Calculated properties

A15 Nb3Sn in Pm-3n by DFT-PBE → a-axis length 5.319 Å; vs expt.: a = 5.293 Å (A15, 298 K, cubic, stoichiometric)
strontium tin selenide Sr$_2$SnSe$_5$ in P2$_1$2$_1$2 by HSEsol → a-axis length 12.001 Å, unit cell dimension b 16.455 Å, lattice parameter c 8.570 Å; vs expt.: a = 12.057, b = 16.583, c = 8.639 Å (293 K, diffraction, on the paper's own axes)
spinel zinc gallate by HSEsol → a-axis length 8.263 Å; vs expt.: a = 8.37 Å (spinel)
ZnSeO3 in Pbca by B3LYP → a-axis length 6.562 Å, unit cell dimension b 11.866 Å, lattice parameter c 7.604 Å; vs expt.: a = 6.225, b = 11.976, c = 7.188 Å (diffraction, on the paper's own axes)
full-Heusler Ru$_2$TiGe by PBE0 → a-axis length 6.014 Å; vs expt.: a = 6.034 Å (polycrystal, 300 K, powder X-ray diffraction)
Li$_2$In$_2$GeS$_6$ in Cc by rev-vdW-DF2 → a-axis length 12.244 Å, unit cell dimension b 7.096 Å, lattice parameter c 12.215 Å, interaxial angle β 110.39 degrees; vs expt.: a = 12.165, b = 7.084, c = 12.131 Å (single crystal, 296 K, single-crystal diffraction, on the paper's own axes)
Pb$_4$Ga$_4$GeS$_{12}$ in P-42$_1$c by r2SCAN+D4 → a-axis length 12.751 Å, lattice parameter c 6.165 Å; vs expt.: a = 12.673, c = 6.128 Å (293 K, diffraction)
titanium trisulfide in P2$_1$/m by B3LYP (remark: it relaxed far from the starting structure) → a-axis length 5.144 Å, unit cell dimension b 3.455 Å, lattice parameter c 12.277 Å, interaxial angle β 91.70 degrees; vs expt.: a = 4.973, b = 3.405, c = 8.815 Å (powder XRD at room temperature, on the paper's own axes)
ZnTe in F-43m by HSE06+D3 → a-axis length 6.044 Å; vs expt.: a = 6.101 Å (powder, X-ray diffraction)
copper nitride in Pm-3m by DFT (r2SCAN) → a-axis length 3.785 Å; vs expt.: a = 3.807 Å (ReO3 type)
Heusler Co$_2$MnSn by B3LYP → a-axis length 6.213 Å; vs expt.: a = 6 Å (L2_1 Heusler, bulk)
Na$_2$SrGeS$_4$ in R3c by rev-vdW-DF2 → a-axis length 23.559 Å, lattice parameter c 6.941 Å; vs expt.: a = 23.543, c = 6.946 Å (296 K, diffraction)
chalcopyrite copper indium telluride by r2SCANh → a-axis length 6.224 Å, lattice parameter c 12.475 Å; vs expt.: a = 6.16 Å (chalcopyrite, X-ray diffraction)
PbF2 in Fm-3m by BLYP → a-axis length 6.063 Å; vs expt.: a = 5.94 Å
tin(IV) fluoride in I4/mmm by DFT (r2SCAN) → a-axis length 4.082 Å, lattice parameter c 7.868 Å; vs expt.: a = 4.048, c = 7.93 Å (SnF4 type)
barium magnesium fluoride in Cmc2$_1$ by PBE+D3 → a-axis length 4.129 Å, unit cell dimension b 14.689 Å, lattice parameter c 5.866 Å; vs expt.: a = 4.119, b = 14.476, c = 5.813 Å (100 K, diffraction, on the paper's own axes)
rock-salt lanthanum nitride in Fm-3m by LAK → a-axis length 5.355 Å; vs expt.: a = 5.3 Å (NaCl type)
calcium metaniobate in Pbcn by vdW-DF3-opt2 → a-axis length 14.990 Å, unit cell dimension b 5.770 Å, lattice parameter c 5.219 Å; vs expt.: a = 14.986, b = 5.748, c = 5.225 Å (powder, X-ray diffraction, on the paper's own axes)
YB6 in Pm-3m by r2SCAN+D3 → a-axis length 4.075 Å; vs expt.: a = 4.113 Å (cubic, CsCl type)
rock-salt lanthanum monotelluride in Fm-3m by DFT (LDA) → a-axis length 6.344 Å; vs expt.: a = 6.43 Å (NaCl structure, X-ray powder diffraction)
triphylite (lithium iron phosphate) by r2SCAN+D3 (remark: D3 may have made this false) → a-axis length 10.378 Å, unit cell dimension b 5.983 Å, lattice parameter c 4.665 Å; vs expt.: a = 10.324, b = 6.006, c = 4.69 Å (293 K, diffraction, on the paper's own axes)
cesium mercury tin selenide Cs$_2$HgSn$_3$Se$_8$ in P2$_1$2$_1$2$_1$ by DFT (r2SCAN) → a-axis length 8.057 Å, unit cell dimension b 13.086 Å, lattice parameter c 18.770 Å; vs expt.: a = 7.92, b = 12.666, c = 18.538 Å (293 K, diffraction, on the paper's own axes)
Ni3Ti-type HfPd$_3$ by r2SCAN+rVV10 → a-axis length 5.598 Å, lattice parameter c 9.190 Å; vs expt.: a = 5.593, c = 9.193 Å (D0_24)
rhombohedral perovskite cesium germanium iodide by vdW-DF-cx → a-axis length 8.290 Å, lattice parameter c 10.345 Å; vs expt.: a = 8.358, c = 10.61 Å (293 K, diffraction)